Calculated properties

[hybrid DFT (HSE06)] kesterite-type Cu2ZnSnS4: theoretical least direct gap = 1.44 eV, density = 4.51 g/cm³, energy above competing phases = -18 meV/atom; vs expt.: density = 4.404 g/cm³ (single crystal)
[hybrid DFT (HSE06)] Ca2VN3 (space group Cmcm): theoretical least direct gap = 1.05 eV
[hybrid DFT (HSE06)] BaAgO2Cl (space group Fmmm): theoretical least direct gap = 2.67 eV
[hybrid DFT (HSE06)] Mg7Bi4Te (space group R-3m): theoretical least direct gap = 0.76 eV
[HSEsol] Na2ThS3 (space group C2/m): theoretical least direct gap = 3.78 eV, density = 4.34 g/cm³, energy above competing phases = -102 meV/atom
[r²SCAN+rVV10] RbNi2S3 (space group R-3m): theoretical least direct gap = 0.74 eV
[hybrid DFT (HSE06)] Sc6WO12 (space group R-3): theoretical least direct gap = 4.83 eV
[hybrid DFT (HSE06)] RbAuTe (space group Pmma): theoretical least direct gap = 1.52 eV
[hybrid DFT (HSE06)] wurtzite InP: theoretical least direct gap = 1.44 eV, density = 4.71 g/cm³, energy above competing phases = -255 meV/atom; vs expt.: InP (P63mc): band gap = 1.42 eV (nanostructure, 300 K, photoluminescence); InP (cubic -43m, F-43m): density = 4787 kg/m³
[DFT (PBE)] TlBS2 (space group Cc): theoretical least direct gap = 2.11 eV
[hybrid DFT (HSE06)] TaN2H (space group Pnma): theoretical least direct gap = 2.41 eV
[hybrid DFT (HSE06)] NaFeF3 (space group Cmcm): theoretical least direct gap = 4.07 eV
[r²SCAN+rVV10] Pb(OH)Cl (space group P63mc): theoretical least direct gap = 3.86 eV
[DFT (r2SCAN)] Tb2SeS3 (space group Cc) (remark: 4f levels left out): theoretical least direct gap = 1.61 eV
[hybrid DFT (HSE06)] K2TlFe3O6 (space group C2): theoretical least direct gap = 3.31 eV
[r²SCANh] HfZrO4 (space group P-4m2): theoretical least direct gap = 5.85 eV, density = 8.31 g/cm³, energy above competing phases = 37 meV/atom
[hybrid DFT (HSE06)] ordered Ba0.5Ca1.5SiO4 (space group P-3): theoretical least direct gap = 6.61 eV
[r²SCAN+rVV10] SiP2O7 (space group P63/m): theoretical least direct gap = 6.96 eV
[hybrid DFT (HSE06)] BeSiO3 (space group Cc): theoretical least direct gap = 7.53 eV
[hybrid DFT (HSE06)] BeMoO4 (space group P6_3): theoretical least direct gap = 5.48 eV
[hybrid DFT (HSE06)] NaBa2AsTe (space group P4/nmm): theoretical least direct gap = 1.02 eV
[hybrid DFT (HSE06)] AgCuIn2Se4 (space group I-4): theoretical least direct gap = 0.82 eV; vs expt.: AgCuIn2Se4 (alloy, I-42d): band gap = 1.09 eV (film, 300 K, optical transmission)
[hybrid DFT (HSE06)] LiHoS2 (space group R-3m) (remark: 4f levels left out): theoretical least direct gap = 3.90 eV
[r²SCAN0] Na2LiAlF6 (space group Fm-3m): theoretical least direct gap = 10.62 eV, density = 3.13 g/cm³, energy above competing phases = 28 meV/atom
[hybrid DFT (HSE06)] K2PdI6 (space group P4/mnc): theoretical least direct gap = 0.84 eV
[hybrid DFT (HSE06)] Cs2Ba2PtPo2 (space group R-3m): theoretical least direct gap = 1.92 eV
[hybrid DFT (HSE06)] Hg3BeTe2Cl4 (space group P6_3mc): theoretical least direct gap = 4.19 eV
[HSEsol] TlAl2TeBr5 (space group Pm): theoretical least direct gap = 3.94 eV, theoretical band gap with spin-orbit coupling = 3.53 eV, density = 4.16 g/cm³, energy above competing phases = 27 meV/atom
[hybrid DFT (HSE06)] KLiSe (space group P4/nmm): theoretical least direct gap = 3.54 eV, density = 2.83 g/cm³, energy above competing phases = -39 meV/atom
[r²SCAN+rVV10] Hg3Te2Se (space group P3_1): theoretical least direct gap = 0.94 eV
[hybrid DFT (HSE06)] Ca2BN2(N3) (space group P4/mmm): theoretical least direct gap = 3.44 eV
[hybrid DFT (HSE06)] AgCdGaSe3 (space group C222_1): theoretical least direct gap = 1.35 eV